## GdLuCu2Se4 (space group P21/m)
r²SCAN+rVV10 results
largest atomic magnetic moment: 6.97 Bohr magnetons
saturation magnetisation μ_0M_s: 0.00 T
ferromagnetic stabilization energy relative to the lowest competing magnetic order: -2 meV per magnetic atom

## LiFe3As2 (space group P4mm)
DFT (r2SCAN) results
mass density: 6.54 g/cm3
cohesive energy: 3.78 eV/atom
total density of states (TDOS) at E_F: 0.405 per eV per atom

## FeBrF2 (space group P4/nmm)
r²SCAN with spin-orbit coupling in second variation results
orbital moment m_L of the most magnetic atom calculated with r²SCAN: 0.047 Bohr magnetons

## AgInSnSe4 (space group I-4)
HSE06+D3 results
E_form: -0.5 eV/atom

## SrCoGeO4 (space group Cc)
r²SCAN+U results
mean atomic volume: 14 Å3/atom

## EuHgSn (space group P63mc)
DFT (r2SCAN) results
mass density: 9.43 g/cm3
energy above the lowest-energy combination of other phases: -55 meV atom⁻¹
cohesive energy: 2.62 eV/atom
total density of states (TDOS) at E_F: 0.14 per eV per atom

## KB3O5 (space group P21/c)
r²SCAN+rVV10 results
modulus of rigidity: 34.5 GPa
Young's modulus E: 81.7 GPa

## RbCaAs (space group P4/nmm)
derived from G0W0 with the Wannier-Mott model (from r²SCAN) results
calculated absolute deviation of the optical gap from 3.1 eV: 0.71 eV

## SmMgIn (space group P-62m)
DFT (r2SCAN) results
remark: 4f moments left out
magnetization M: 0.0 μB/atom

## Li4Ca3F10 (space group Immm)
DFT (r2SCAN) results
mean atomic volume: 11 Å3/atom

## PN2H (phospham) (space group C2)
DFT (r2SCAN) results
E_form: -0.4 eV/atom

## FeOsB4 (space group Pmn21)
DFT (r2SCAN) results
mass density: 9.87 g/cm3
energy above the lowest-energy combination of other phases: 120 meV atom⁻¹
cohesive energy: 6.34 eV/atom

## MgTiTeO6 (space group P42nm)
DFT (r2SCAN) results
mean atomic volume: 11 Å3/atom

## orthorhombic nickel germanide, non-spin-polarized
DFT (r2SCAN) results
mean atomic volume: 13 Å3/atom
experimental value: NiGe (Pnma): volume 13.40 Å³/atom (diffraction)

## Ni3AlSi (space group Pnma)
DFT (PBE) results
E_form: -0.5 eV/atom

## Zr3C2 (space group Fddd)
DFT (r2SCAN) results
calculated E_gap: 0.0 eV